Computed values

[r²SCAN+rVV10] V3Te2 (001) in I4/mmm: work function φ = 4.04 eV
[r2SCAN] CdZn4Te4S in Imm2: ρ = 5.47 g/cm³, energy relative to competing phases = 29 meV atom⁻¹, crystal binding energy relative to isolated atoms = 2.52 eV atom⁻¹
[r²SCAN, against HSE06's band edges] Sn3GeO8 in Immm, Cl_{i} defect: donor transition level below the conduction band minimum = 0.85 eV, depth of the defect's deepest level from the nearer band edge = 0.85 eV
[r2SCAN] Ti2CdN in P6_3/mmc: ρ = 6.47 g/cm³, energy relative to competing phases = -16 meV atom⁻¹, crystal binding energy relative to isolated atoms = 4.92 eV atom⁻¹, density of states at the Fermi level = 0.48 per eV per atom
[r2SCAN] MnFeB2 in Pmc21: ρ = 6.61 g/cm³, energy relative to competing phases = 18 meV atom⁻¹, crystal binding energy relative to isolated atoms = 5.44 eV atom⁻¹, density of states at the Fermi level = 0.46 per eV per atom
[r2SCAN] Sr2GaO4 in I4/mmm: ΔHf = -2.45 eV atom⁻¹
[r2SCAN] Ti3FeAs2 in P-4m2: largest site-resolved magnetic moment = 2.37 μ_B, volume magnetization μ0M = 0.00 T, abs((N_↑ − N_↓)/(N_↑ + N_↓)) at EF = 0.00 %, magnetic energy difference ΔE = E_other − EFM (lowest-energy other order) = -261 meV per magnetic atom
[r²SCAN+rVV10] KPt2Se3 in P-3m1: magnetization M = 0.00 μB/atom
[r2SCAN] Ca3AuN in Pm-3m: V/N = 22.2 Å3/atom [measured: volume 22.42 Å³/atom (diffraction)]
[r2SCAN] BaAg2F4 in Pnma: shear modulus of elasticity = 15 GPa, E-modulus = 41 GPa
[r²SCAN+U+rVV10] Ta2VO6 in P42/mnm: bulk modulus = 212 GPa
[RPBE] Mn4As3 (20-1) in C2/m: ΔE_H (RPBE) = -0.07 eV, ΔE_Cl (RPBE) = -1.39 eV, difference in energy of adsorption (H minus Cl) at the GGA-RPBE level = 1.32 eV